Simulation summary

formula, symmetry, system, experiment, functional, calculated minimum vertical band gap [eV]
monoclinic H3TeCCl3, P2_1/c, +2% uniaxial strain along [010], -, r2SCAN+D3(BJ), 3.369
cubic SnTe, -, -, "band gap 0.18 eV (NaCl type, at L)", PBE0, 0.869
cubic TiSrO3, Pm-3m, -, "smallest direct gap 3.75 eV (cubic perovskite, Γ-Γ)", SCAN, 2.684
monoclinic AlGaO3, Cm, -1% biaxial strain in the (010) plane, "AlGaO3 (alloy, R-3c): band gap 6.45 eV (film, XPS energy-loss onset)", HSE06@PBE, 4.972
rhombohedral TiBaO3, R3m, -, "TiBaO3 (P4mm): smallest direct gap 3.05 eV (298 K, optical absorption)", GW (G₀W₀@PBEsol), 4.278
SrCaTi2O6, I-42m, -, -, HSE06, 3.624
TiGeO4, Cmmm, -, -, PBEsol+U, 1.458
orthorhombic AlInPSb, Pmm2, +0.75% biaxial strain in the (010) plane, -, PBE+D3(BJ), 0.288
cubic SnTiSr2O6, Fm-3m, -, -, HSE06, 4.822
orthorhombic ZnGeCSe, I2_12_12_1, "+4.5% biaxial strain in the (100) plane, other dimensions held", -, r2SCAN, 0.624
monoclinic AlGaIn2O6, Cm, -, -, r2SCAN, 2.160
Sn3MgO4, Amm2, -, -, PBE0@PBE, 3.688
tetragonal Al2AsSb, P-4m2, -, -, PBEsol, 0.619
monoclinic Al2In3P4Sb, Cm, -, -, HSE06, 1.598
SmSI-type HfNCl, -, "+1.5% biaxial strain in the (0001) plane, other dimensions held", "unstrained HfNCl (R-3m): smallest direct gap 4.0 eV (powder, optical spectroscopy)", PBE+D3(BJ), 2.405
SrPbH4, P4/nmm, -, -, LAK, 1.311